First-principles data

At the OFR2 level, CeAuOS in Cmme (remark: doubtful: the run may have ended in a false, metastable or unconverged electronic or spin state) shows a DOS within ~0.2 eV of E$_F$ of 1.080 states/eV per atom, a spin polarization near the Fermi level of 86.37 % and a largest on-site spin moment of 0.789 μB.

At the DFT-r2SCAN level, CuMn$_7$N$_2$ in #123 shows a net magnetic moment μ of 2.14 μB/atom.

According to DFT-HSE06, Sn$_2$CrO$_6$ in #136 (uniaxially strained by -2.4% along [110]) has a largest on-site spin moment of 2.063 μB.

At the DFT-r2SCAN level, Pb$_2$NaYS$_4$ in #10 shows a ΔE$_f$ of -1.36 eV atom⁻¹.

At the SCAN level, SiTe2 in I4/mcm (at 4.5 GPa) shows a DOS within ~0.2 eV of E$_F$ of 0.413 states/eV per atom.

According to DFT-PBEsol, Pt2CoAl4 in P4/mmm has an average volume per atom of 14.7 Å^3/atom.

At the r2SCAN+rVV10 level, ordered PbSn$_3$Se$_{3.5}$S$_{0.5}$ in #8 ((010) biaxial strain, ε = +2%) shows an average electron effective mass of 0.21 m_e.

At the DFT-PBEsol level, YAs in #221 (lattice fixed to that of YSb) (remark: doubtful) shows a Fermi-surface average of v$_F$ of 3.690 10⁵ m/s.

At the DFT (LDA) level, C38-type AlMnGe ((001)-plane biaxial strain: -2.25%, cell clamped out of plane) shows a net magnetic moment μ of 0.65 μB/atom. Experiment gives AlMnGe (P4/nmm) a net moment of 0.567 μB/atom (extrapolated to 0 K, by magnetisation measurements, on a single crystal).

At the Stillinger-Weber (force field) level, Hg$_7$Se$_5$Te$_2$ in #160 ((0001) biaxial strain, ε = -0.75%) shows an average volume per atom of 29.4 Å^3/atom.

According to optB88-vdW, ZnCuPdSr in #160 (remark: doubtful: it includes the strain energy of another functional's geometry) has a ΔE$_f$ of -0.44 eV atom⁻¹.

At the MACE-MPA-0 (machine-learned potential) level, BiZr$_6$Ti in #143 shows a shear modulus (VRH average) of 30.49 GPa, a VRH Young's modulus of 80.05 GPa, a largest normal-mode wavenumber at the simulation cell's Brillouin-zone center of 166.8 cm-1, a total energy with respect to the Pm$\bar{3}$-ordered phase of -1.867 meV per atom, a Poisson's ratio (Voigt–Reuss–Hill average) of 0.313 and a v$_L$ (polycrystal) of 3.902 km/s.

At the TM level, Al$_4$Ga$_2$HgLa in #123 shows an average volume per atom of 20.0 Å^3/atom.

According to rev-vdW-DF2, Al$_2$Se$_5$ in #12 (4.5 GPa) has an average electron effective mass of 0.22 m_e.

At the rev-vdW-DF2 level, WSe$_2$ in #187 (1 GPa) shows an average volume per atom of 20.8 Å^3/atom. In the lab, WSe2 (P63/mmc) at ambient pressure shows a volume of 20.26 Å³/atom (diffraction).

According to DFT-r2SCAN, Al8P5As3 in Pm has a ΔE$_f$ of -0.70 eV atom⁻¹.